formula & space group & case & expt. & method & remark & highest-frequency Γ mode without LO–TO splitting [cm^-1] \\
\hline
AlAs$_2$Ga$_2$Sb & P3m1 & - & - & vdW-DF-C09 & without LO-TO splitting & 364 \\
L10 FeNi & P4/mmm & pressure: 3 GPa & - & EAM (force field) & without LO-TO splitting & 528 \\
KLiO$_6$Ta$_2$ & R32 & - & - & GGA-PBEsol & without LO-TO splitting & 931 \\
paraguanajuatite (Bi$_2$Se$_3$) & - & pressure: 3 GPa & Bi2Se3 (R-3m) at ambient pressure: highest zone-centre phonon = 174.5 cm⁻¹ (single crystal, Raman scattering) & PBE+D3(BJ) & without LO-TO splitting & 188 \\
Au$_2$CdGeSe$_4$ & I$\bar{4}$2m & - & - & SevenNet-l3i5+D3(BJ) (machine-learned potential) & without LO-TO splitting & 216 \\
O$_6$SnSr$_2$Zr & I4/m & uniaxial [001] strain of +1.6% & - & GGA-PBEsol & without LO-TO splitting & 765 \\
Li$_2$Mg & Fd$\bar{3}$m & ε$_{biax}$ = +2% in the (001) plane & - & MEAM (force field) & without LO-TO splitting & 407 \\
C & - & free-standing 2D crystal, ε$_{yy}$ = +4.8%, other strain components zero, y in-plane and ⊥ shortest lattice vector & - & GGA-PBEsol & without LO-TO splitting & 1491 \\
AsGa$_4$P$_2$Sb & R3m & - & - & r2SCAN+SOC & without LO-TO splitting & 366 \\
BiKO$_2$ & P4mm & - & - & PBE+D3(BJ) & without LO-TO splitting & 313 \\
CdMgS$_2$ & P3m1 & - & - & GGA-PBE & without LO-TO splitting & 316 \\
As$_2$Ga$_3$P & Cm & - & - & GGA-PBE & without LO-TO splitting & 339 \\
HfO$_4$Ti & I$\bar{4}$m2 & ε$_{biax}$ = +1.5% in the (001) plane & - & PET-MAD-S 1.6 (machine-learned potential) & without LO-TO splitting & 640 \\
Nb$_4$Se$_3$ & R$\bar{3}$m & - & - & PET-OMat-S (machine-learned potential) & without LO-TO splitting & 254 \\
InGaPAs & R3m & -1.5% biaxial strain in the (0001) plane & - & MACE-MPA-0 (machine-learned potential) & without LO-TO splitting & 334 \\
trigonal Mg$_3$Sb$_2$ & - & ε$_{biax}$ = -2% in the (10$\bar{1}$0) plane & - & SevenNet-0+D3(BJ) (machine-learned potential) & without LO-TO splitting & 228 \\
Cd$_2$SeTe & P3m1 & - & - & PBE+D3 & without LO-TO splitting & 176 \\
2H-CuO$_2$Sc & P6$_3$/mmc & ε$_{biax}$ = -1.2% in the (10$\bar{1}$0) plane & - & rigid-ion Morse (force field) & without LO-TO splitting & 920 \\
B$_6$Ca & Pm$\bar{3}$m & same cell size and shape as LaB$_6$ & B6Ca (Pm-3m): highest zone-centre phonon = 1279 cm⁻¹ (powder, Raman at ambient pressure) & GGA-PBE & doubtful: differences from other cells or methods may come from unequal k-meshes, smearings or other settings; without LO-TO splitting & 1250 \\
AsIn$_2$P & P$\bar{4}$m2 & ε$_{biax}$ = +1% in the (100) plane & - & PET-OMat-S (machine-learned potential) & without LO-TO splitting & 277 \\
KLiZrN2 & P-4m2 & - & - & PET-OMat-S (machine-learned potential) & without LO-TO splitting & 575 \\
HgTe$_2$Zn & R3m & ε$_{biax}$ = +1.2% in the (0001) plane & - & GGA-PBEsol & without LO-TO splitting & 172 \\
defect chalcopyrite Al$_2$CdS$_4$ & I$\bar{4}$ & pressure: 6 GPa & Al2CdS4 (I-4): highest zone-centre phonon = 447 cm⁻¹ (at room temperature, by Raman scattering, on a single crystal) & GGA-PBEsol & without LO-TO splitting & 497 \\
Be$_3$HgS$_3$Se & P3m1 & - & - & GGA-PBEsol & without LO-TO splitting & 633 \\